Simulation summary

## Li6CoAs2 (P-62m, No. 189)
PET-OMat-S (machine-learned potential) results
stiffness matrix element C44: 5.18 GPa
Poisson's ratio (Voigt–Reuss–Hill average): 0.315

## HfS2 (P63/mmc, No. 194)
vdW-DF-C09 results
cell volume per atom: 21.1 A^3/atom

## PbTiO3 (Amm2, No. 38)
PBE+U results
cell volume per atom: 12.9 A^3/atom
measured: PbTiO3 (P4mm): volume 12.63 Å³/atom (diffraction)

## In5AlP5As (P3m1), +2.4% uniaxial strain along [1-100], other dimensions held
PBEsol results
theoretical band gap Eg: 0.29 eV

## NaTa3O8 (Pmmn), -2.4% uniaxial strain along [010]
HSE06@PBE results
theoretical band gap Eg: 5.04 eV

## TaTiSi4 (F222, No. 22)
PBE results
electronic DOS in a window of about ±0.2 eV centered on the Fermi energy: 0.259 states/eV per atom

## Ta2HfNbCo6Al2 (P3m1, No. 156)
MACE-MPA-0 (machine-learned potential) results
stiffness matrix element C44: 41.70 GPa

## Mg3CdZn4O8 (Pm)
r2SCAN+D3(BJ) results
remark: doubtful: it includes the strain energy of another functional's geometry
formation energy per atom: -2.03 eV/atom

## CsAu (Pm-3m, No. 221), -1.5% [111] uniaxial strain
PBE results
CBM effective mass: 0.27 m_e

## PbSnH8 (Amm2, No. 38)
r2SCAN results
electronic DOS in a window of about ±0.2 eV centered on the Fermi energy: 0.147 states/eV per atom

## YLuAl2O6 (P-3m1)
PBE results
theoretical band gap Eg: 3.60 eV

## BCT-ZnO
r2SCAN+rVV10 results
remark: doubtful: it includes the strain energy of another functional's geometry
formation energy per atom: -1.65 eV/atom
measured: ZnO (zincite, P63mc): formation enthalpy -83.7 kcal/mol (298 K)

## TiRu3O8 (Immm, No. 71), under biaxial strain of +1.6% in the (001) plane
r2SCAN results
lattice parameter along the a axis: 6.105 angstrom
b lattice parameter: 6.568 angstrom
c-axis length: 6.439 angstrom
crystal density: 6.163 g/cm^3
nearest-neighbor distance averaged over all atoms: 1.954 angstrom
shortest center-to-vertex distance in the O coordination polyhedron: 1.943 angstrom

## BiSbSeTe2 (R3m, No. 160)
PBE+D3(BJ) results
min. optical phonon freq. at Γ (imag. as negative): 45.39 1/cm

## AgTlSe2 (P3m1, No. 156)
MACE-MPA-0 (machine-learned potential) results
cell volume per atom: 30.3 A^3/atom
measured: AgTlSe2 (P-31m): volume 28.01 Å³/atom (diffraction)

## GeSi4C5 (P3m1, No. 156)
LDA results
theoretical band gap Eg: 1.44 eV